When a niobium atom occupying a lanthanum lattice site (Nb$_{La}$) in orthorhombic LaTaO$_4$ (1 in 4) is calculated with B3PW91, the calculated widest gap near the Fermi level is 3.671 eV, the calculated gap between filled and empty levels is 0.000 eV, the net spin moment of the cell is 1.999 μB and the largest spin moment on one atom is 1.019 μB.

When a bismuth atom occupying a sulfur lattice site (Bi$_{S}$) (site 4 of 5) in MgZn$_7$S$_5$Te$_3$ [Cm] (1 in 10) is calculated with DFT (PBEsol), the calculated widest gap near the Fermi level is 0.573 eV and the calculated gap between filled and empty levels is 0.000 eV.

We ran HISS on a neutral boron self-interstitial (B$_{i}$) in VB$_2$F$_8$ [C2/m] (33-atom cell) and found that its calculated widest gap near the Fermi level is 4.054 eV, its calculated gap between filled and empty levels is 4.054 eV, its net spin moment of the cell is 10 μB and its largest spin moment on one atom is 2.549 μB.

When cubic K$_2$SiH$_6$ [Fm-3m] is calculated with HSE06 hybrid DFT, the calculated widest gap near the Fermi level is 3.119 eV and the calculated gap between filled and empty levels is 3.119 eV.

We ran r2SCAN+D3(BJ) on SrAl$_2$Ge$_2$O$_8$ [P-3] and found that its calculated widest gap near the Fermi level is 4.596 eV and its calculated gap between filled and empty levels is 4.596 eV.

When Ge substituting for B in Ag2B2MnO6 [R-3] (1 in 8) is calculated with DD-RSH-CAM, the calculated widest gap near the Fermi level is 2.836 eV, the calculated gap between filled and empty levels is 2.836 eV, the net spin moment of the cell is 13 μB and the largest spin moment on one atom is 3.915 μB.

We ran DD-r2SCANH on a beryllium atom occupying an aluminum lattice site (Be$_{Al}$) (site 2 of 2) in CaAl$_2$O$_4$ [P2$_1$/m] (1 in 8) and found that its calculated widest gap near the Fermi level is 6.126 eV, its calculated gap between filled and empty levels is 1.796 eV and its largest spin moment on one atom is 0.708 μB.

We ran SCAN0 on a lead atom occupying a bismuth lattice site (Pb$_{Bi}$) in TlCu$_2$BiCl$_6$ [R-3] (1 in 4) and found that its calculated widest gap near the Fermi level is 2.951 eV, its net spin moment of the cell is 1 μB and its largest spin moment on one atom is 0.106 μB.

We ran HSE06 hybrid DFT on a neutral oxygen vacancy defect (Vac$_{O}$) in a sheet of ReOF$_2$ (32-atom cell) and found that its calculated widest gap near the Fermi level is 0.673 eV and its calculated gap between filled and empty levels is 0.673 eV.

When Cr substituting for Cu (site 2 of 3) in γ-CuMoO4 [P-1] (1 in 6) is calculated with DFT (PBEsol) (remark: doubtful: the cell isn't fully relaxed), the calculated widest gap near the Fermi level is 0.660 eV and the calculated gap between filled and empty levels is 0.000 eV.

When an arsenic atom occupying an oxygen lattice site (As$_{O}$) (site 3 of 3) in In$_2$Si$_2$O$_7$ [C2/m] (1 in 28) is calculated with HSE06 hybrid DFT, the calculated widest gap near the Fermi level is 1.973 eV, the calculated gap between filled and empty levels is 1.973 eV, the net spin moment of the cell is 1 μB and the largest spin moment on one atom is 0.380 μB.

When a neutral oxygen vacancy defect (Vac$_{O}$) (next to 2 Sn and 2 Zn) in Sn$_2$ZnO$_3$ [Pmmn] (24-atom cell) is calculated with HSE06 hybrid DFT, the calculated widest gap near the Fermi level is 0.801 eV and the calculated gap between filled and empty levels is 0.801 eV.

We ran AK13 on chalcopyrite CuGaSe$_2$ [I-42d] and found that its calculated widest gap near the Fermi level is 0.947 eV and its calculated gap between filled and empty levels is 0.947 eV. Measurements on it find a band gap of 1.68 eV (chalcopyrite, 300 K).

When a neutral lithium vacancy defect (Vac$_{Li}$) (site 1 of 6) in Li$_3$TaO$_4$ [P2/c] (48-atom cell) is calculated with r2SCAN meta-GGA, the calculated widest gap near the Fermi level is 4.157 eV and the calculated gap between filled and empty levels is 0.563 eV. In the lab, undoped Li3TaO4 (alloy, Fm-3m) shows a band gap of 4.65 eV.

When a neutral ruthenium-on-manganese antisite (Ru$_{Mn}$) in Mn$_2$RuC$_6$N$_6$ [P-31m] (30-atom cell) is calculated with evGW0@r2SCAN, the calculated widest gap near the Fermi level is 3.368 eV and the calculated gap between filled and empty levels is 3.368 eV.

When Ga$_4$P$_3$Sb [Amm2] is calculated with HSE06 hybrid DFT, the calculated widest gap near the Fermi level is 0.823 eV and the calculated gap between filled and empty levels is 0.823 eV.